CsTlZrTe2Se in P21/c, (100) surface
functional: r2SCAN meta-GGA
surface energy γ: 0.07 J m-2

MgAl(BO3)(CO3) in P2/c
functional: r2SCAN+rVV10
shear modulus of elasticity: 107 GPa
modulus of elasticity in tension: 265 GPa

AlMo(BO3)2 in R-3
functional: r2SCAN+U
E_form: -2.72 eV atom⁻¹

Pb3Hf2S7 in Pnma
functional: r2SCAN+rVV10
shear modulus of elasticity: 20 GPa
modulus of elasticity in tension: 55 GPa

CrGeAsO6 in P42nm, temperature: 300
functional: Boltzmann equation in r2SCAN+U
mean phonon Γ/ω at 300 K (r2SCAN+U BTE): 0.73 %
κC/(κP + κC) at T = 300 K (r2SCAN+U phonon BTE): 1.29 %

1T-PtS2 in P-3m1
functional: HSE06 hybrid DFT
n-type Fermi surface complexity factor Nv*K* from HSE06: 6.3
effective mass m* of electrons along the axis of smallest mass from the HSE06 hybrid functional: 0.36 m_0
HSE06 electron effective mass along the heaviest direction: 0.44 m_0
min[E_CB2(k) − E_CB1(k)] for k near the CBM (HSE06): 0.22 eV
assured HSE06 conduction-band complexity factor: 6.2
assured electron DOS mass mde calculated with the HSE06 hybrid functional: 1.27 m_0

Ta3Mo4Re in P4/mmm
functional: r2SCAN meta-GGA
volume per atom: 16.3 Å³ per atom

Y6Al2O in Fm-3m, (311) surface
functional: DFT (PBEsol)
surface energy γ: 1.30 J m-2

Ga3AsP2 in P63mc
functional: r2SCAN meta-GGA
K0: 82 GPa

chalcopyrite NaPN2 in I-42d
functional: HSE06 hybrid DFT
calculated band gap Eg: 6.18 eV

tin monosulfide in P4/nmm
functional: HSE06 hybrid DFT
calculated minimum direct energy gap: 0.72 eV
experiment: SnS (alpha-SnS, orthorhombic Pnma): smallest direct gap 1.3 eV (single crystal, 300 K, spectroscopic ellipsometry)

LaRu3C in Pm-3m
functional: r2SCAN+rVV10, with independent particles
Im(ñ) of the film at 365 nm: 1.89
n_film(365 nm): 3.07

413 MAX phase AlTi4N3
functional: r2SCAN meta-GGA
K0: 213 GPa
experiment: bulk modulus 216 GPa (powder, synchrotron X-ray diffraction in a diamond anvil cell to 55 GPa)

CaGaTiN3 in Cc
functional: r2SCAN meta-GGA
K0: 148 GPa

chalcopyrite BeSiN2 in I-42d, temperature: 300, grain: 20
functional: Boltzmann equation in r2SCAN
directionally averaged lattice thermal conductivity κL at 300 K from the r2SCAN phonon BTE: 179.40 W/m·K
lowest principal lattice thermal conductivity at 300 K from the phonon Boltzmann equation with r2SCAN force constants: 166.58 W/m·K
κL anisotropy (max/min) at 300 K from the r²SCAN phonon BTE: 1.23
average frequency-normalised phonon linewidth at 300 K (Boltzmann transport, r2SCAN): 0.10 %
off-diagonal fraction κOD/κL at 300 K (BTE, r2SCAN): 0.00 %
r²SCAN κl,avg at T = 300 K and grain size d = 20 nm: 26.7 W/m·K

KCdP3 in P212121
functional: r2SCAN meta-GGA
K0: 42 GPa

CuAu3Ga3AlTe8 in P-4
functional: AMSET without the carriers' screening of phonons (r2SCAN's bands fitted to HSE06's, with spin-orbit coupling)
AMSET hole drift mobility at T = 600 K: 73 cm²/(V s)
p-type PF_max (AMSET, 600 K): 21.2 μW/(cm K²)
AMSET thermopower at 600 K for 10¹⁹ cm⁻³ hole doping: 343 uV/K
peak p-type ZT at 600 K with an assumed lattice thermal conductivity: 0.81
second-best-axis μp at 600 K computed with AMSET: 71 cm²/(V s)
hole POP scattering rate at 600 K (undoped crystal): 49.2 per ps

Ag4CdSn in F-43m
functional: G₀W₀@r2SCAN
inelastic lifetime τ of 2 eV electrons in the G0W0 approximation: 10.9 fs
electron inelastic mean free path λ at 2 eV in the G0W0 approximation: 12.5 nm
electron inelastic mean free path λ at 5 eV in the G0W0 approximation: 2.9 nm
inelastic lifetime τ of 2 eV holes in the G0W0 approximation: 10.7 fs
G0W0 hole inelastic mean free path at 2 eV: 9.4 nm

vanadium sesquioxide in C2/c
functional: r2SCAN+U with independent particles and r2SCAN+U's gap, where absorption reaches 1 per μm
remark: by direct transitions alone, 0.10 eV above the indirect gap
threshold energy hν for an absorption coefficient of 1 per micron: 0.87 eV

InPb in P63/mmc, spin-orbit: if heavy
functional: Eliashberg theory (on r2SCAN's linear response, with PBEsol's spin-orbit correction)
Tc (isotropic Migdal–Eliashberg): 8.0 K
r2SCAN superconducting critical temperature from the anisotropic Eliashberg equations with any spin–orbit coupling (SOC) correction applied: 8.1 K
λ: 2.46
logarithmic moment ω_log of the Eliashberg spectral function at the r2SCAN level, after any spin-orbit correction: 3.7 meV
linear specific heat coefficient γel (r2SCAN, incl. any SOC correction): 8.27 mJ/(mol K²)
clean-limit λL (r2SCAN, SOC-corrected where applicable): 50 nm
experiment: InPb (phase not stated): superconducting temperature 6.65 K

HgIn2Te3Se in P1
functional: r2SCAN+rVV10
crystal density: 6.31 g/cc
decomposition energy (negative if stable): 8 meV/atom
cohesion energy: 2.74 eV atom⁻¹

GaGeCN in R3m, temperature: 300
functional: Boltzmann equation in r2SCAN
directionally averaged lattice contribution to the thermal conductivity at 300 K (DFT, r2SCAN): 155.7 W/m·K
lowest principal lattice thermal conductivity at 300 K from the phonon Boltzmann equation with r2SCAN force constants: 150.52 W/m·K
κL anisotropy (max/min) at 300 K from the r²SCAN phonon BTE: 1.05
average frequency-normalised phonon linewidth at 300 K (Boltzmann transport, r2SCAN): 0.20 %
off-diagonal fraction κOD/κL at 300 K (BTE, r2SCAN): 0.00 %

Na3IrB in P4/nmm
functional: r2SCAN, from the optical spectrum
plasma frequency of the Drude term: 4.28 eV

HfNb2ON4 in Cmc21
functional: r2SCAN meta-GGA
E_form: -1.70 eV atom⁻¹